DFT results

formula & space group & functional & remark & result & lab value \\
\hline
columbite cobalt niobate & - & HSE06+D3 & D3 may have made this false & calculated E$_{g}$^dir 3.74 eV & - \\
TmPO$_{4}$ (thulium phosphate) & I4$_{1}$/amd & r²SCANh & 4f levels left out & calculated E$_{g}$^dir 7.99 eV & - \\
Heusler Co$_{2}$FeSi & - & r²SCAN0 & - & mean atomic volume 10.9 Å³ per atom & - \\
MoI$_{2}$ (molybdenum diiodide) & Cmce & RPBE & it relaxed far from the starting structure & magnetic moment per atom 0.00 μ_B/atom & - \\
chalcopyrite AgInS2 & I-42d & PBE0 & - & calculated E$_{g}$^dir 2.17 eV & band gap 1.87 eV (tetragonal chalcopyrite) \\
wurtzite zinc oxide & - & r2SCAN & - & calculated E$_{g}$^dir 1.23 eV & band gap 3.2 eV (bulk) \\
pyrite-type platinum diantimonide & Pa-3 & vdW-DF2 & - & aggregate shear modulus 38.1 GPa; polycrystalline Young's modulus E 97.1 GPa; ν$_{iso}$ 0.273; elastic modulus C$_{11}$ 146 GPa; elastic modulus C$_{12}$ 33.8 GPa; elastic modulus C$_{13}$ 33.8 GPa & C11 260 GPa (pyrite, single crystal, 298 K, ultrasonic pulse-echo), C12 68 GPa (pyrite, single crystal, 298 K, ultrasonic pulse-echo) \\
rock-salt lanthanum monosulfide & - & optB86b-vdW & - & E$_{f}$ -2.28 eV/atom & formation enthalpy -455 kJ/mol, or -2.36 eV/atom (298 K, thermochemical tables) \\
ZrAu2 & I4/mmm & BLYP & - & magnetic moment per atom 0.04 μ_B/atom & - \\
chalcopyrite copper gallium telluride & - & HSE06 & - & B$_{0}$ 52 GPa & bulk modulus 44 GPa (chalcopyrite) \\
Rh$_{2}$FeSn & I4/mmm & rVV10 & - & unit-cell parameter a 4.176 Å; unit-cell parameter c 7.143 Å & a = 4.15, c = 6.912 Å (tetragonally distorted Heusler, 293 K) \\
δ-yttrium dihydride & Fm-3m & PET-OMat (a learned potential that was trained on PBE), at its own relaxed structure and not DFT's & - & E$_{f}$ -0.71 eV/atom & formation enthalpy -54 kcal/mol, or -0.781 eV/atom (298.15 K) \\